CaO₄Ru (Pbcn) was studied in r2SCAN meta-GGA, where its maximum atomic magnetic moment μ_max equals 0.84 μ_B, its μ0M equals 0.00 T and its energy of the lowest non-ferromagnetic order relative to the ferromagnetic state equals -18 meV per magnetic atom.
Within r2SCAN meta-GGA, Li₅O₅Ta (C2/m) is found to have a crystallographic density Dx of 4.61 g/cm³, an E_hull (compound itself excluded from the hull) of 4 meV atom⁻¹ and a cohesive energy per atom of 5.26 eV atom⁻¹.
Within r2SCAN meta-GGA, AgCuCdSiSe4 (I-4) is found to have a crystallographic density Dx of 5.44 g/cm³, an E_hull (compound itself excluded from the hull) of 12 meV atom⁻¹ and a cohesive energy per atom of 3.28 eV atom⁻¹.
ClCu₆GdO₈ (Fm3̄m) was studied in r2SCAN+U (remark: the magnetic order is undecided), where its magnetization M equals 0.19 μ_B/atom.
Experiment gives ZnSnP2 (I-42d) a thermal conductivity of 4.2 W/(m K) (polycrystal, 300 K, flash thermal diffusivity). Within Boltzmann equation in r2SCAN+rVV10, chalcopyrite ZnSnP2 (I-42d) is found to have a r2SCAN BTE coherent share of κ_lat at 300 K of 0.42 %, a highest-to-lowest directional ratio of lattice thermal conductivity κl at 300 K obtained by solving the BTE with r2SCAN force constants of 1.03, a minimum over directions of the lattice thermal conductivity κl at 300 K from r2SCAN Boltzmann transport of 39.90 W/m-K, a r2SCAN Boltzmann-equation mean phonon linewidth relative to frequency at 300 K of 0.34 % and a lattice thermal conductivity (κxx + κyy + κzz)/3 at 300 K (r2SCAN, BTE) of 40.31 W/m-K.
Within HSE06 hybrid DFT, MoO₆Sc₂ (P321) (temperature: 300) is found to have a lattice part of the thermal conductivity parallel to c at 300 K (Boltzmann transport theory, HSE06 hybrid DFT) of 2.54 W/m-K.
Within HSE06 hybrid DFT, BaCrF₇ (P2₁/c) is found to have a calculated minimum direct energy gap of 2.10 eV.
As measured, BaGa2Se6Si (alloy, R3) has a band gap of 2.88 eV. BaGa₂Se₆Si (P1) was studied in HISS, where its calculated bandgap energy Eg from HISS equals 3.47 eV and its calculated Eg^dir − Eg (HISS) equals 0.20 eV.
O₅PSb (P2₁2₁2₁) (temperature: 300) was studied in Boltzmann equation in the hybrid HSE06, where its HSE06-BTE ⟨κl⟩ at 300 K equals 5.67 W/m-K, its lowest directional lattice thermal conductivity at 300 K from the Boltzmann transport equation with HSE06 equals 3.31 W/m-K, its max/min LTC anisotropy at 300 K (DFT-HSE06 + BTE) equals 2.72, its mean frequency-normalised phonon linewidth at 300 K from HSE06 Boltzmann transport equals 1.24 % and its coherence fraction κC/κL at 300 K (HSE06, BTE) equals 4.90 %.
Ca2C (P4/mmm) was studied in r2SCAN meta-GGA, where its crystallographic density Dx equals 1.80 g/cm³, its E_hull (compound itself excluded from the hull) equals 87 meV atom⁻¹, its cohesive energy per atom equals 4.00 eV atom⁻¹ and its DOS(EF) equals 0.85 per eV per atom.
ordered MgTe₀.₂₅Se₀.₇₅ (Pmn2₁) (temperature: 900, bands: hse06, carriers: electrons, doping: 19) was studied in r2SCAN's bands fitted to HSE06's (with spin-orbit coupling), where its energy gap Eg of the band structure used, at the HSE06+SOC level equals 3.31 eV.
Cu3Au-type MnNi₃ was studied in r2SCAN meta-GGA, where its bulk modulus B equals 190 GPa.
Within r2SCAN meta-GGA, AsSbTe₃ (C2/m) is found to have a r2SCAN electron-phonon coupling constant λ at a doping of 0.1 holes per atom of 0.54, a logarithmic average frequency of the Eliashberg function α²F(ω) from r2SCAN with 0.1 doped holes per atom of 6.1 meV, an anisotropic Tc at a doping of 0.1 holes per atom (r2SCAN) of 1.0 K and a SC transition temperature (r2SCAN, hole-doped, 0.1 h⁺/atom) of 1.0 K.
the Al₅C₃N (213̄0) surface (P6₃/mmc) was studied in r2SCAN meta-GGA, where its surface energy per unit area equals 1.94 J m⁻².
perovskite DyO₃V was studied in r2SCAN+U, where its crystallographic density Dx equals 7.72 g/cm³ and its E_hull (compound itself excluded from the hull) equals -59 meV atom⁻¹.
LiMgN₃SiSr (C2/m) was studied in r2SCAN meta-GGA, where its bulk modulus B equals 107 GPa.
CuAu-type In₀.₅Ga₀.₅As was studied in r2SCAN+rVV10 with independent particles and HSE06's gap, where its polarization-dependent absorption edge shift equals 0.21 eV, its high-frequency dielectric constant ε∞ in the independent-particle approximation equals 11.48, its photovoltaic efficiency limit for an absorber thickness of 500 nm equals 21.4 % and its α at λ = 589 nm equals 8.23 per μm.
the Sn₂Zr (101) surface (Fddd) was studied in r2SCAN+rVV10, where its workfunction equals 4.20 eV.
Within r2SCAN meta-GGA, the FMoO₄Sm (010) surface (P2₁/c) is found to have a surface energy per unit area of 0.48 J m⁻².
Ag₅GaLi₂ (Pbam) was studied in r2SCAN meta-GGA, where its crystallographic density Dx equals 7.99 g/cm³, its E_hull (compound itself excluded from the hull) equals 20 meV atom⁻¹, its cohesive energy per atom equals 2.68 eV atom⁻¹ and its DOS(EF) equals 0.26 per eV per atom.
Within phonons alone in r2SCAN, at 300 K, S₂Sc₃Se (P6₃/mmc) (spin-orbit: if heavy) is found to have an intrinsic (phonon-limited) resistivity ρ at 300 K of 56.31 μΩ-cm and an electron mean free path λ at 300 K (r2SCAN, with any SOC correction) of 2.7 nm.
CuSi₂Zr (P4/nmm) was studied in r2SCAN meta-GGA, where its bulk modulus B equals 137 GPa.
the PSbSnZn (110) surface (Cc) was studied in r2SCAN meta-GGA (remark: may be polar), where its surface energy per unit area equals 0.62 J m⁻².
Measurements on NSr2 (R-3m) find a bulk modulus of 33 GPa (synchrotron powder XRD in a diamond-anvil cell at room temperature). NSr₂ (R3̄m) was studied in r2SCAN+rVV10, where its bulk modulus B equals 28 GPa.